Task: estimate the rev-vdW-DF2 result for bcc iron (Im3̄m, #229).
Answer: bulk modulus 208 GPa
Experimentally, it has a bulk modulus of 170 GPa (isothermal).

Q: What does revPBE+D3(BJ) give for S (Pm-3m)?
A: The bulk modulus is 97 GPa.
When S (orthorhombic, Fddd) is measured, the bulk modulus is 7.7 GPa.

Task: estimate the DFT (PBE) result for LiBi (P4/mmm).
Answer: bulk modulus 36 GPa

Task: estimate the SevenNet-0+D3(BJ) (machine-learned potential) result for Mg2GeSiO6 (R3).
Answer: bulk modulus 179 GPa

Task: estimate the SevenNet-0 (machine-learned potential) result for Ca3GeN (Pm-3m).
Answer: bulk modulus 55 GPa

Q: What does MACE-MPA-0 (machine-learned potential) give for calcium zinc oxide (CaZn₅O₆) (P31m, #157)?
A: The bulk modulus is 115 GPa.

Task: estimate the PET-OMat-S (machine-learned potential) result for intermetallic ZrPd₅ (F4̄3m, #216).
Answer: bulk modulus 159 GPa

Q: What does DFT (PBEsol) give for willemite-II Si3N4 (I-43d)?
A: The bulk modulus is 261 GPa.
As measured, Si3N4 (P63/m) has a bulk modulus of 270 GPa (equation of state).